Formula, Symmetry, Case, Functional, Remark, Result, measured
CrFePt6, P4/mmm, "biaxial ε∥ = +0.8%, (110) plane", PBEsol, -, average volume per atom 14.5 Å³/atom, -
Ca8Ni3Pt, Pm, -0.8% strain applied along the [001] axis, HSE06, -, calculated energy band gap 0.00 eV, -
Ca4NaO12Ta3, Im-3m, -, HSE06, doubtful, hole eff. mass (directional harmonic avg.) 2.799 m₀, -
Ga2IrTi5, I4/mmm, -, PBEsol, -, density of states within about 0.2 eV of the Fermi energy 0.664 states/eV per atom; G_Hill 68.68 GPa; Young's modulus E in the Hill approximation 179.2 GPa; elastic constant C11 261.2 GPa; elastic constant C12 95.71 GPa; elastic constant C13 121.4 GPa, -
V4CoSe8, C2/m, on the lattice of Ti4CoSe8, HISS, -, maximum site-projected spin moment 1.859 μ_B, -
Pb2Se3Sn2Te, Amm2, -, r2SCAN+rVV10, -, average volume per atom 28.6 Å³/atom, -
C3H6N2S, P21/c, at 2 GPa, HSE06+D3(BJ), doubtful: the cell isn't fully relaxed, calculated energy band gap 4.72 eV, -
PtSSb, P213, -, LAK, -, average volume per atom 21.7 Å³/atom, -
tantalum(V) nitride, Cmcm, -, r²SCAN, -, electron band mass 0.45 m₀, -
Ca2NPSr, P4/mmm, -, rSCAN, doubtful: it includes the strain energy of another functional's geometry, enthalpy of formation -1.11 eV per atom, -
cesium hexachlororhenate, Fm-3m, -, r²SCAN, -, crystal density 3.985 g/cm3; mean distance to the closest neighbouring atom 2.660 Å; lattice parameter a 10.35 Å; mean distance between the cesium site and the 12 closest atoms 3.665 Å, "a = 10.258 Å (290 K, powder X-ray diffraction)"
Be2S5Zn3, R3m, -1.2% strain applied along the [0001] axis, PET-OMAD-S+D3(BJ) (machine-learned potential), -, average volume per atom 16.6 Å³/atom, -
Fe2S2Tl, I4/mmm, -, MS-PBEl, -, average volume per atom 17.5 Å³/atom, -
Hf2Si4TaZr, Pmmm, -, r2SCAN+rVV10, -, calculated energy band gap 0.00 eV, -
AsMgRb, P4/nmm, in the unit cell of RbMgSb, LDA, doubtful, hole eff. mass (directional harmonic avg.) 0.591 m₀, -
C20H8S2, P21/c, at p = 2 GPa, HSE06+D3, -, "calculated direct gap Eg,dir 2.498 eV", -
Li3NaS2Se2Zr, Cmm2, -, r2SCAN+SOC, -, average volume per atom 26.1 Å³/atom, -
TaCu, Pm-3m, -, vdW-DF3-opt1, -, average volume per atom 14.7 Å³/atom, -
palmierite-type Ba3Nb2O8, -, -, HSE06, -, calculated energy band gap 6.16 eV, -
Bi2InZn2, I4/mmm, -, PBEsol, -, average volume per atom 25.2 Å³/atom, -
BaCo4O8Sr, P-3, -, OFR2, -, maximum site-projected spin moment 2.187 μ_B, -
HfN7Zr6, R-3m, at p = 6 GPa, r²SCAN, -, calculated energy band gap 0.00 eV, -
Hf6SiW, Pm-3, -, r2SCAN+rVV10, -, average volume per atom 19.6 Å³/atom, -
Cd4Zn2S3Te3, Cm, -, AM05, doubtful: the gap is so narrow that the bands may be crossed or inverted, calculated energy band gap 0.13 eV, -
Ag3CoCu4, P2/m, -, PBEsol, -, "lattice parameter a 4.599 Å; unit cell dimension b 2.664 Å; c-axis length 8.862 Å; crystal density 9.932 g/cm3; mean distance to the closest neighbouring atom 2.609 Å; ∠(a, c) of the conventional cell 101.3 degrees", -
Heusler HfCo2Sn, Fm-3m, -, PBEsol+DMFT, -, long-time d-shell moment in the paramagnet (maximum over sites) 0.519 μ_B; largest instantaneous d-shell magnetic moment 1.431 μ_B; mass enhancement factor 1.997, -
FO3ScSr2, P4/nmm, -, r²SCAN, -, average volume per atom 15.1 Å³/atom, -
BaHf2O6Sr, I-42m, -, PBEsol, without LO-TO splitting, top zone-centre optical mode 815 cm-1, -
thallium(I) selenide, P-3m1, in the unit cell of In2Se, r2SCAN+rVV10, doubtful, average Fermi velocity 8.129 10⁵ m/s, -
BeCl6GeKNa, R3, "biaxial ε∥ = -2%, (0001) plane", DD-r2SCANH, -, calculated energy band gap 7.14 eV, -
In6O8TaV, Pmm2, "biaxial ε∥ = -1.6%, (001) plane", r²SCAN, -, average volume per atom 19.1 Å³/atom, -
GeLi2RaSe4, I-42m, -, PET-MAD-S 1.6 (machine-learned potential), -, enthalpy of formation -1.27 eV per atom, -